DFT results

Formula  Space group  Case  experimental value  Functional  Remark  Result
Heusler TiFe2Ge  -  at the lattice parameters of TiFe2Si  -  DFT-LDA  -  total magnetic moment per atom 0.0 μB/atom
Li2TlAsTe4  I-42m, No. 121  -  -  HSE  -  formation energy -0.5 eV/atom
Ga3AlP3N  Pmm2, No. 25  -  -  r²SCAN  -  formation energy -0.5 eV/atom
InGa3AsBi3  R3m, No. 160  at the lattice parameters of InGa3AsSb3  -  HSE  -  average DOS within approximately ±0.2 eV of the Fermi level 0.068 states/eV per atom
Cs2MgH4  I4/mmm, No. 139  +1.2% (100) biaxial strain  -  r²SCAN  -  calculated band gap 3.5 eV
Ir5CuAl4  P4/mmm, No. 123  -  -  GGA-PBEsol  without LO-TO splitting  highest optical phonon frequency at Γ 451 cm-1
ZrTaNiSi3  Amm2, No. 38  -  -  PET-OMat-S (machine-learned potential)  -  formation energy -0.5 eV/atom
Cu5Ga  Cmmm, No. 65  -1% (001) biaxial strain  -  r2SCAN+D3(BJ)-ATM  -  average DOS within approximately ±0.2 eV of the Fermi level 0.296 states/eV per atom; strain energy per atom 1.316 meV/atom; average in-plane normal stress (+ tensile, − compressive) -1.474 GPa
ScZrRhCu  F-43m, No. 216  -  -  PET-OMAD-S (machine-learned potential)  -  volume per atom 17 A^3/atom
LiGeP  R3m  -  -  TASK  -  m_h* (harmonic average over directions) 0.501 m0
B2PSb  R3m, No. 160  [11-20] axis strained uniaxially by +2%  -  SevenNet-l3i5+D3(BJ) (machine-learned potential)  -  volume per atom 14 A^3/atom
TaNbGe  Fmmm, No. 69  [001] axis strained uniaxially by -1%  -  r²SCAN  -  volume per atom 17 A^3/atom
MgZn3Te4  Amm2, No. 38  -  -  r²SCAN  -  formation energy -0.7 eV/atom
rock-salt barium telluride  Fm-3m, No. 225  -  -  BLYP  -  electron effective mass 0.37 m0
FeAu5  Cmmm, No. 65  -  -  PET-OMat-S (machine-learned potential)  -  bulk modulus 133 GPa
anticotunnite lithium oxide  -  -  Li2O (Fm-3m): band gap = 8.0 eV  vdW-DF3-opt1  -  calculated band gap 5.8 eV
MgHfPt4Zn2  P4/mmm, No. 123  -  -  MACE-MPA-0 (machine-learned potential)  -  lowest zone-center optical phonon frequency (negative if imaginary) -37.81 cm-1
As3GaN4  P3m1, No. 156  -  -  GGA-PBEsol  -  lowest zone-center optical phonon frequency (negative if imaginary) -111.2 cm-1
RbKTl2Br3Cl  Pm, No. 6  -  -  HSE  -  volume per atom 38 A^3/atom
bromine  Fmmm, No. 69  pressurized to 2 GPa  -  rVV10  -  lowest zone-center optical phonon frequency (negative if imaginary) 45.86 cm-1
MgLaNi2As2  P-3m1, No. 164  -  -  PBEsol+DMFT  -  largest lasting magnetic moment of any d shell in the paramagnetic regime 0.076 μ_B; max. instantaneous d moment 0.940 μ_B; mass enhancement factor 1.253
Ti2Au2C  R-3m, No. 166  -  -  r²SCAN  -  (ρλ)_c 26.56 10⁻¹⁶ Ω m²
TiIr  Cmmm, No. 65  +0.75% (001) biaxial strain  -  vdW-DF-C09  -  average DOS within approximately ±0.2 eV of the Fermi level 0.774 states/eV per atom; average v_F 3.658 10⁵ m/s; strain energy per atom 2.260 meV/atom; average in-plane normal stress (+ tensile, − compressive) 3.378 GPa
phosphorus pentafluoride  P63/mmc, No. 194  pressurized to 0.5 GPa  -  PET-MAD-S 1.6+D3(BJ) (machine-learned potential)  without LO-TO splitting  highest optical phonon frequency at Γ 997 cm-1
Y2InSbO7  Ama2, No. 40  -  -  MACE-MPA-0 (machine-learned potential)  -  polycrystalline shear modulus in the Voigt-Reuss-Hill approximation 80.07 GPa; modulus of elasticity (Hill average) 203.9 GPa; Poisson's ratio (Hill) 0.273; speed of sound (longitudinal, polycrystalline) 6.545 km s⁻¹; polycrystalline shear wave velocity 3.655 km s⁻¹; Θ_D (elastic) 511.9 K
CuAgMnSbS4  I-4, No. 82  -  -  r2SCAN+rVV10  -  average DOS within approximately ±0.4 eV of the Fermi level 0.262 states/eV per atom; spin polarisation in the vicinity of the Fermi level 29.64 %; maximum site-projected spin moment 4.180 μ_B
Ba2RuRhGe2  P-4m2, No. 115  [100] axis strained uniaxially by +1%  -  r²SCAN  -  lowest zone-center optical phonon frequency (negative if imaginary) 62.61 cm-1
CsK2TeH  P4/mmm, No. 123  -  -  PET-MAD-S 1.6 (machine-learned potential)  -  volume per atom 34 A^3/atom
Cu2FeSiSe4  Fmm2  -  -  SevenNet-0 (machine-learned potential)  -  formation energy -0.3 eV/atom
W5Cr  P4/mmm, No. 123  -  -  HSE  -  single-crystal elastic constant C33 579.5 GPa; single-crystal elastic constant C44 148.2 GPa; Poisson's ratio (Hill) 0.281; speed of sound (longitudinal, polycrystalline) 5.517 km s⁻¹; polycrystalline shear wave velocity 3.043 km s⁻¹; Θ_D (elastic) 408.3 K
Li2CrOCl5  Cm, No. 8  -  -  GGA-PBEsol  without LO-TO splitting  highest optical phonon frequency at Γ 1078 cm-1
CuAu-ordered GaAlN2  P-4m2  -  -  BLYP  doubtful: it includes the strain energy of another functional's geometry  formation energy -0.9 eV/atom